Simulation summary

With DFT-PBE, we obtain for NaBiO2 [R-3m, rhombohedral] a lattice parameter a of 3.543 Å, a cell parameter along the c axis of 17.20 Å, a density ρ of 7.030 g/cm^3, a mean nearest-neighbour distance of 2.469 Å, a shortest Bi nearest-neighbour distance of 2.439 Å and a maximum distance from Bi to its first-shell neighbors of 2.439 Å.
Calculations on ordered Zr0.5Ti0.5Si2 [Amm2, orthorhombic] with DFT-PBEsol yield a lattice parameter a of 3.608 Å, a lattice parameter b of 3.594 Å, a cell parameter along the c axis of 14.01 Å, a density ρ of 4.596 g/cm^3, a mean nearest-neighbour distance of 2.528 Å and a shortest Zr nearest-neighbour distance of 2.671 Å.
With DFT-r2SCAN, we obtain for ordered W0.375Mo0.625N [C2/m, monoclinic] (-2% [001] uniaxial strain) (remark: doubtful: the cell may not be fully relaxed) a lattice parameter a of 12.45 Å, a lattice parameter b of 2.855 Å, a density ρ of 11.98 g/cm^3, a mean nearest-neighbour distance of 2.157 Å, a shortest W nearest-neighbour distance of 2.154 Å and a maximum distance from W to its first-shell neighbors of 2.179 Å.
With DFT-PBEsol, we obtain for MnFe2Al [I4/mmm] a lattice parameter a of 3.959 Å, a cell parameter along the c axis of 5.589 Å, a density ρ of 7.340 g/cm^3 and a mean nearest-neighbour distance of 2.423 Å.
With DFT-PBE, we obtain for rutile titania [P42/mnm, tetragonal] (+2% [001] uniaxial strain) a lattice parameter a of 4.615 Å, a cell parameter along the c axis of 3.027 Å, a density ρ of 4.115 g/cm^3, a mean nearest-neighbour distance of 1.977 Å, a shortest Ti nearest-neighbour distance of 1.977 Å and a maximum distance from Ti to its first-shell neighbors of 1.992 Å. Experiment gives unstrained TiO2 (rutile, P42/mnm) a density of 4.26 g/cm³ (white pigment). Experiment gives unstrained TiO2 (tP6, P42/mnm) a = 4.59 Å.
Calculations on MgS [P63mc] (-3% biaxial strain in the (0001) plane) with DFT-PBEsol yield a lattice parameter a of 3.881 Å, a cell parameter along the c axis of 26.68 Å, a density ρ of 2.151 g/cm^3, a mean nearest-neighbour distance of 2.414 Å, a shortest Mg nearest-neighbour distance of 2.412 Å and a maximum distance from Mg to its first-shell neighbors of 2.437 Å. In the lab, unstrained MgS (cubic, Fm-3m) shows a density of 2.68 g/cm³ (theoretical density).
With DFT-PBE, we obtain for Ga5AlN6 [Cm] (+3% biaxial strain in the (100) plane) a lattice parameter a of 16.37 Å, a lattice parameter b of 3.299 Å, a cell parameter along the c axis of 5.367 Å, a density ρ of 5.268 g/cm^3, a mean nearest-neighbour distance of 1.962 Å and a shortest Al nearest-neighbour distance of 1.912 Å.
With DFT-PBEsol, we obtain for ZnHgSSe [R3m, rhombohedral] (+2% [11-20] uniaxial strain) a lattice parameter a of 4.064 Å, a cell parameter along the c axis of 19.87 Å, a density ρ of 6.516 g/cm^3, a mean nearest-neighbour distance of 2.406 Å, a shortest Zn nearest-neighbour distance of 2.308 Å and a maximum distance from Zn to its first-shell neighbors of 2.486 Å.
Calculations on HfTaC2 [R-3m, rhombohedral] with DFT-PBE yield a lattice parameter a of 3.216 Å, a cell parameter along the c axis of 15.82 Å, a density ρ of 13.48 g/cm^3, a mean nearest-neighbour distance of 2.264 Å, a shortest Hf nearest-neighbour distance of 2.305 Å and a maximum distance from Hf to its first-shell neighbors of 2.305 Å. In the lab, Ta0.5Hf0.5C (alloy, rock salt, Fm-3m) shows a density of 13.6 g/cm³ (X-ray diffraction).
With DFT-PBE, we obtain for Sn4CuAu3 [P-3m1] (-1% biaxial strain in the (0001) plane) a lattice parameter a of 4.315 Å, a cell parameter along the c axis of 11.07 Å, a density ρ of 10.50 g/cm^3, a mean nearest-neighbour distance of 2.762 Å, a shortest Sn nearest-neighbour distance of 2.773 Å and a maximum distance from Sn to its first-shell neighbors of 2.888 Å.
With rev-vdW-DF2, we obtain for CuBiH4 [Cmmm, orthorhombic] (at 8 gigapascals) a lattice parameter a of 5.990 Å, a lattice parameter b of 6.594 Å, a cell parameter along the c axis of 3.044 Å, a density ρ of 7.640 g/cm^3, a mean nearest-neighbour distance of 1.730 Å and a shortest Cu nearest-neighbour distance of 1.583 Å.
With DFT-r2SCAN, we obtain for Si3C [P-4m2, tetragonal] (+1.2% equibiaxial strain in (001)) a lattice parameter a of 3.469 Å, a cell parameter along the c axis of 4.962 Å, a density ρ of 2.678 g/cm^3, a mean nearest-neighbour distance of 2.074 Å, a shortest Si nearest-neighbour distance of 2.008 Å and a maximum distance from Si to its first-shell neighbors of 2.273 Å.
Calculations on ZrMoCS [P-6m2, hexagonal] (P-6m2 site ordering, fraction of unlike pairs = 100%) with DFT-PBEsol yield a lattice parameter a of 3.301 Å, a cell parameter along the c axis of 11.63 Å, a density ρ of 6.998 g/cm^3 and a mean nearest-neighbour distance of 2.295 Å.
With rVV10, we obtain for SnSi3C2Ge2 [P3m1] a lattice parameter a of 3.202 Å, a cell parameter along the c axis of 15.06 Å, a density ρ of 4.622 g/cm^3 and a mean nearest-neighbour distance of 2.167 Å.
With PBE+U, we obtain for Na2MnFeF7 [Imma, orthorhombic] a lattice parameter a of 7.481 Å, a lattice parameter b of 10.71 Å and a cell parameter along the c axis of 7.678 Å.
With DFT-PBE, we obtain for LuTiCo11 [Imm2, orthorhombic] a lattice parameter a of 4.656 Å, a lattice parameter b of 8.293 Å and a cell parameter along the c axis of 8.278 Å.
With DFT-PBEsol, we obtain for RuCoSi4 [R-3m, rhombohedral] (at 8 gigapascals) a lattice parameter a of 3.726 Å, a cell parameter along the c axis of 39.14 Å, a density ρ of 5.765 g/cm^3, a mean nearest-neighbour distance of 2.300 Å, a shortest Ru nearest-neighbour distance of 2.389 Å and a maximum distance from Ru to its first-shell neighbors of 2.483 Å.
Calculations on a freestanding sheet of PtS2 (platinum(IV) sulfide) with DFT-PBE yield a lattice parameter a of 3.571 Å, a mean nearest-neighbour distance of 2.400 Å and a geometric thickness (center to center of the outermost atoms) of 2.456 Å.
Calculations on Pb2GaVO6 [P4/mmm, tetragonal] with DFT-PBE yield a lattice parameter a of 3.908 Å, a cell parameter along the c axis of 7.904 Å, a density ρ of 8.679 g/cm^3, a mean nearest-neighbour distance of 2.067 Å, a shortest Pb nearest-neighbour distance of 2.686 Å and a maximum distance from Pb to its first-shell neighbors of 2.876 Å.
Calculations on ErCoSn [Pnma, orthorhombic] with DFT-PBE yield a lattice parameter a of 7.188 Å, a lattice parameter b of 4.568 Å and a cell parameter along the c axis of 7.305 Å. Experimentally, ErCoSn (Pnma) has a = 7.102, b = 4.496, c = 7.446 Å (diffraction, on the paper's own axes).
With DFT-PBE, we obtain for ordered In0.5Al0.5Sb [Cm, monoclinic] (-1% equibiaxial strain in (100)) a lattice parameter a of 6.454 Å, a lattice parameter b of 5.688 Å, a cell parameter along the c axis of 6.342 Å, a density ρ of 6.219 g/cm^3, a mean nearest-neighbour distance of 2.851 Å and a shortest In nearest-neighbour distance of 2.957 Å.
With DFT-PBE, we obtain for TmFeAl [Amm2, orthorhombic] a lattice parameter a of 8.618 Å, a lattice parameter b of 5.344 Å and a cell parameter along the c axis of 9.129 Å.
Calculations on θ-aluminum oxide (+1% equibiaxial strain in (001)) with DFT-PBE yield a lattice parameter a of 12.05 Å, a lattice parameter b of 2.971 Å, a cell parameter along the c axis of 5.647 Å, a density ρ of 3.456 g/cm^3, a mean nearest-neighbour distance of 1.807 Å and a shortest O nearest-neighbour distance of 1.771 Å. When Al2O3 (C2/m) is measured, a = 11.795, b = 2.91, c = 5.621 Å (powder, diffraction structure refinement, on the paper's own axes). When unstrained Al2O3 (θ, C2/m) is measured, the density is 3600 kg/m³ (approximate value).
Calculations on ZrHfSiO6 [P2, monoclinic] (+3% [010] uniaxial strain) with DFT-PBEsol yield a lattice parameter a of 5.633 Å, a lattice parameter b of 6.577 Å, a cell parameter along the c axis of 5.662 Å, a density ρ of 3.503 g/cm^3, a mean nearest-neighbour distance of 1.769 Å and a shortest Si nearest-neighbour distance of 1.632 Å.
Calculations on 4H-germanium [P63/mmc, hexagonal] with DFT-PBEsol yield a lattice parameter a of 4.008 Å, a cell parameter along the c axis of 13.12 Å, a density ρ of 5.286 g/cm^3 and a mean nearest-neighbour distance of 2.452 Å. Experimentally, it has a = 3.99, c = 13.107 Å (4-layer polytype, powder X-ray diffraction refinement). Experimentally, Ge (α, Fd-3m) has a density of 5.32 g/cm³.
Calculations on SrCoIn4 [Pmma, orthorhombic] with DFT-PBE yield a lattice parameter a of 8.667 Å, a lattice parameter b of 4.291 Å and a cell parameter along the c axis of 7.751 Å.
Calculations on ordered Mg0.5Cd0.5S [R-3m, rhombohedral] (-1.6% [11-20] uniaxial strain) with DFT-PBE yield a lattice parameter a of 3.794 Å, a cell parameter along the c axis of 18.69 Å, a density ρ of 4.338 g/cm^3, a mean nearest-neighbour distance of 2.645 Å, a shortest Cd nearest-neighbour distance of 2.723 Å and a maximum distance from Cd to its first-shell neighbors of 2.743 Å.
With PBE+D3(BJ), we obtain for TaMoS4 [Pm, monoclinic] (-2.4% equibiaxial strain in (001)) a lattice parameter a of 5.479 Å, a lattice parameter b of 3.157 Å, a cell parameter along the c axis of 6.198 Å, a density ρ of 6.574 g/cm^3, a mean nearest-neighbour distance of 2.407 Å and a shortest Mo nearest-neighbour distance of 2.401 Å.
With DFT-PBE, we obtain for SrCa3Hg2Sn2 [P-4m2] a lattice parameter a of 5.535 Å, a cell parameter along the c axis of 7.733 Å, a density ρ of 5.932 g/cm^3, a mean nearest-neighbour distance of 3.351 Å, a shortest Sn nearest-neighbour distance of 3.332 Å and a maximum distance from Sn to its first-shell neighbors of 4.032 Å.
Calculations on AgBiO2 [P4mm] (at 1.5 GPa) with DFT-PBEsol yield a lattice parameter a of 4.033 Å, a density ρ of 9.957 g/cm^3, a mean nearest-neighbour distance of 2.275 Å, a shortest Ag nearest-neighbour distance of 2.306 Å, a maximum distance from Ag to its first-shell neighbors of 2.306 Å and a volumetric change of -2.528 %.
Calculations on Mg2FeCuSb2 [Pnma] with DFT-PBE yield a lattice parameter a of 14.59 Å, a lattice parameter b of 4.285 Å and a cell parameter along the c axis of 7.506 Å.
With DFT-PBE, we obtain for Cu2Te [Fm-3m] (at 3 GPa) a lattice parameter a of 6.095 Å, a density ρ of 7.470 g/cm^3, a mean nearest-neighbour distance of 2.639 Å, a shortest Cu nearest-neighbour distance of 2.639 Å, a maximum distance from Cu to its first-shell neighbors of 2.639 Å and a volumetric change of -3.796 %. Experimentally, Cu2Te (cubic f.c., Fm-3m) at ambient pressure has a = 6.03 Å. Experimentally, Cu2Te (hexagonal, P6/mmm) at ambient pressure has a density of 7.27 g/cm³.